Computed values

We ran HSEsol on ZrNi3Ge2 in P63/mmc and found that its density of electronic states g(E) within roughly 0.4 eV on either side of the Fermi level is 0.433 states/eV per atom. When CoMo₅Fe in Amm2, no. 38 is calculated with r²SCAN, the average distance d_avg from Mo to the 8 nearest atoms is 2.671 Å. When TbRh3B in Pm-3m is calculated with PBEsol, the length of lattice vector a is 4.146 Å. When TbRh3B (Pm-3m) is measured, a = 4.175 Å (diffraction). When the (112̄0) surface plane of HCoOCl in P6₃mc, no. 186 (8.2 Å thick layer) is calculated with HSE06, the geometric slab thickness excluding atomic radii is 7.734 Å and the smallest interatomic separation is 0.959 Å. We ran PET-OMat-S (machine-learned potential) on I at the Se position in HgCu₂GeS₃Se in Cm, no. 8 (on 1 of 4 sublattice sites) and found that its substitution energy E_sub is 0.8 eV. We ran PBEsol on the (100) surface of BaCuBiAs in P4/nmm (10.9 Å film) and found that its density of electronic states g(E) within roughly 0.2 eV on either side of the Fermi level is 0.720 states/eV per atom. We ran PBEsol on Ta₂Sc₄BC₃ in P1, no. 1 and found that its enthalpy of formation is -0.5 eV atom⁻¹. We ran r2SCAN+rVV10 on Bi₂CaO₄ in C2/m, no. 12 and found that its calculated E_gap is 2.1 eV.